1. orthorhombic Mg₃HfTi₂Ir₃Al₃ (space group Imm2, no. 44): PET-OMAD-S+D3(BJ) (machine-learned potential) formation energy -0.61 eV per atom
2. tetragonal Zr₂LiAu (space group P4/mmm, no. 123): PET-MAD-S 1.6 (machine-learned potential) (remark: doubtful: it relaxed to a cell whose proportions differ from the given one's by over 8%) lowest optical phonon at the zone centre (negative if imaginary) 69.47 cm⁻¹
3. orthorhombic Ca₃SeC₃ (space group Cmmm, no. 65), +0.5% axial strain in the [010] direction: DSH calculated band gap 1.50 eV
4. orthorhombic YSc₂InN₄ (space group Pmmm, no. 47): PET-OMat-S (machine-learned potential) volume 12.8 Å³ per atom
5. monoclinic Hf₂ZrN₄ (space group C2/m, no. 12): SevenNet-l3i5 (machine-learned potential) shear modulus (Hill average) 98.49 GPa, Young's modulus (Hill average) 248.8 GPa, highest zone-centre vibration of the computed cell 679.9 cm⁻¹, energy of mixing from Hf3N4 and Zr3N4 in the C2/m structure -3.550 meV/atom, Poisson's ratio (Hill average) 0.263, longitudinal speed of sound in a polycrystal 5.880 km/s
6. orthorhombic Ti₅Te (space group Cmmm, no. 65), 16 GPa: DFT-PBEsol (remark: without LO-TO splitting) highest zone-center phonon frequency 306 cm⁻¹
7. cubic TaIrSi (space group F4̄3m, no. 216), -0.75% (001) biaxial strain: WC volume 17.1 Å³ per atom [experiment: unstrained TaIrSi (Pnma): volume = 14.64 Å³/atom (diffraction)]
8. trigonal SrMn₂Bi₂ (space group P3̄m1, no. 164): DFT (r2SCAN) (remark: not the ground state) density of states within about 0.2 eV of the Fermi level 0.262 states/eV per atom, spin polarisation near the Fermi level -66.15 %, largest spin moment on one atom 4.639 μB